First-principles data

Calculations on cubic Y7Fe14Co8C (space group Fm-3m) with DFT (r2SCAN) yield a volume of 15.5 Å³/atom. Calculations on HfNbTe (space group P4/nmm) with DFT (PBE) yield a volume of 24.3 Å³/atom. Calculations on cubic UO2 (urania) (space group Fm-3m) with hybrid DFT (HSE06) yield a volume of 13.6 Å³/atom. In the lab, it shows a volume of 13.63 Å³/atom (diffraction). Calculations on cubic Zn3CrS4 (space group P-43m) with DFT (r2SCAN) yield a volume of 20.0 Å³/atom. With r2SCAN+rVV10, we obtain for orthorhombic PdPtSe2 (space group Pmna) a volume of 21.4 Å³/atom. With DFT (PBE), we obtain for monoclinic LuTa2O5N (space group C2) a volume of 12.9 Å³/atom. Calculations on orthorhombic Li2Fe11Pd3N4 (space group Pmmm) with DFT (r2SCAN) yield a volume of 11.2 Å³/atom. Calculations on monoclinic BiThO2F3 (space group P21/m) with DFT (r2SCAN) yield a volume of 16.1 Å³/atom. Calculations on Eu2O2(SO4) (space group C2/c) with DFT (PBE) yield a volume of 12.9 Å³/atom. Experimentally, it has a volume of 12.36 Å³/atom (diffraction). Calculations on orthorhombic TiVO4 (space group Cmmm) with r2SCAN+U yield a volume of 10.1 Å³/atom. Calculations on MgNiP2O7 (space group C2) with r2SCAN+U yield a volume of 10.6 Å³/atom. With DFT (r2SCAN), we obtain for hexagonal ordered Rb0.5Li0.5FeO2 (space group P-62c) a volume of 15.6 Å³/atom. With r2SCAN+U+rVV10, we obtain for tetragonal Sr3Co2O5Cl2 (space group I4/mmm) a volume of 14.9 Å³/atom. Experiment gives Sr3Co2O5Cl2 (I4/mmm) a volume of 15.06 Å³/atom (diffraction). Calculations on trigonal Li3Ir2Si6 (space group P3m1) with DFT (r2SCAN) yield a volume of 15.3 Å³/atom. Calculations on tetragonal LiGd2N2 (space group P4/nmm) with DFT (r2SCAN) yield a volume of 16.4 Å³/atom. With r2SCAN+rVV10, we obtain for monoclinic MnP4 (manganese tetraphosphide) (space group C2/c) a volume of 14.8 Å³/atom. Experiment gives MnP4 (P-1) a volume of 14.60 Å³/atom (diffraction). With DFT (r2SCAN), we obtain for KCdP (space group P4/nmm) a volume of 25.8 Å³/atom. With PBE0, we obtain for LiBF4 (space group Cc) a volume of 13.9 Å³/atom. Experiment gives LiBF4 (P3121) a volume of 12.67 Å³/atom (200 K, diffraction). Calculations on MgCuAl2 (space group Cmcm) with DFT (r2SCAN) yield a volume of 16.2 Å³/atom. Experiment gives it a volume of 16.55 Å³/atom (diffraction). With DFT (PBE), we obtain for rhombohedral LaY3O6 (space group R3) a volume of 15.4 Å³/atom. With DFT (r2SCAN), we obtain for orthorhombic CsPbBi (space group Imm2) a volume of 44.4 Å³/atom. With r2SCAN+U, we obtain for monoclinic MnVF4 (space group P2) a volume of 12.6 Å³/atom. Calculations on triclinic Li3CrTcO5 (space group P1) with r2SCAN+rVV10 yield a volume of 8.6 Å³/atom. With r2SCAN+rVV10, we obtain for monoclinic InTaS2 (space group P21/m) a volume of 21.1 Å³/atom.